First-principles data

## Ge5SiN8 (#216), -1.5% biaxial strain in the (111) plane
r²SCAN results
minimum optical phonon frequency ω_min at the Γ point (imaginary modes negative): 152.6 1/cm
mean κ_lat (T = 300 K): 59.37 W/m-K
lattice thermal conductivity κ⊥ (normal to c) at 300 K: 59.33 W/m-K
c-axis lattice thermal conductivity at 300 K: 59.45 W/m-K
isotopically pure lattice thermal conductivity κ_pure at 300 K, averaged over x, y and z: 63.27 W/m-K

## Zr2WSi6 (#21), on the lattice of Ta2WSi6
PBEsol results
DOS near EF (about ±0.2 eV): 0.226 states/eV per atom

## ZnSnTeO6 (#149)
PBEsol results
incompressibility: 132 GPa

## MoRhPt (#107)
PET-OMAD-S (machine-learned potential) results
Voigt–Reuss–Hill shear modulus: 123.7 GPa
modulus of elasticity (Hill average): 320.5 GPa
elastic modulus C11: 461.2 GPa
elastic modulus C12: 110.7 GPa
elastic modulus C13: 199.1 GPa
elastic modulus C33: 417.4 GPa

## In2AuBi3 (Cm)
optB88-vdW results
DOS near EF (about ±0.2 eV): 0.529 states/eV per atom

## RhAl3 (Pmmn)
PBEsol results
formation enthalpy: -0.57 eV per atom

## SrPdAg4 (#187), -2% biaxial strain in the (10-10) plane
PBEsol results
DOS near EF (about ±0.2 eV): 0.283 states/eV per atom
energy relative to the unstrained structure: 8.418 meV per atom
mean in-plane stress σ∥ (positive = tensile): -3.324 GPa

## In3Al3P5As (#156)
LDA results
calculated minimum direct band gap: 0.770 eV

## Be3ZnSeTe3 (#6)
PBEsol results
electron effective mass m*: 0.28 m₀

## TeO3 (R-3c), at 4 GPa
PBEsol results
cell volume per atom: 11.2 Å3/atom
experimental value: TeO3 (R-3c) at ambient pressure: volume = 11.27 Å³/atom (diffraction)

## TaAgAl (I4mm)
rev-vdW-DF2 results
cell volume per atom: 16.8 Å3/atom

## K3Sr3P2Sb (#189)
SCAN results
remark: doubtful: it includes the strain energy of another functional's geometry
formation enthalpy: -0.71 eV per atom